UFeGeN in #129
functional: r2SCAN
average volume of uranium atoms by Bader partitioning: 17.6 Å³
average volume of iron atoms by Bader partitioning: 13.6 Å³
average volume of germanium atoms by Bader partitioning: 20.5 Å³
average volume of nitrogen atoms by Bader partitioning: 10.9 Å³

potassium beryllium chromium sulfide KBeCrS3 in #63
functional: r2SCAN
magnetization M: 0.0 μB per atom

SrPb2O2Te in #11
functional: r2SCAN+rVV10
formation energy relative to the convex hull: 0.0 meV per atom
cohesive energy of the solid: 4.34 eV atom⁻¹
density: 7.48 g/cm³
heat of formation with spin-orbit effects included: -1.548 eV atom⁻¹

radium lanthanum palladium oxide RaLa2PdO5 in #127
functional: r2SCAN
EFG Vzz (Ra): -15.2 ×10²¹ V/m²
EFG asymmetry parameter η at the Ra site: 0.00
EFG Vzz (La): 9.48 ×10²¹ V/m²
EFG asymmetry parameter η at the La site: 0.19
absolute value of the nuclear quadrupole coupling constant of lanthanum: 47.2 MHz
highest ν_NQR(La): 10.1 MHz

sodium tin oxide Na4SnO4 in #63
functional: HSE06
calculated band gap: 3.8 eV

Rb7NbAs4 in Pmn21
functional: HSE06
calculated minimum direct band gap: 1.66 eV
calculated SOC-corrected band gap: 1.58 eV
observed: band gap = 1.8 eV

CoTeSe2 in #12
functional: r2SCAN
ħω_p (intraband, unscreened): 3.99 eV
lowest principal unscreened plasma frequency: 2.33 eV
lowest plasmon excitation energy: 20.11 eV
solar absorptance αs (opaque): 44 %
daylight transmittance of a 10 nm film: 23 %
width of the energy range where the principal components of Re ε differ in sign: 0.24 eV

Ba3Mg8Zn intermetallic in #160
functional: r2SCAN
cell volume per atom: 31 Å^3/atom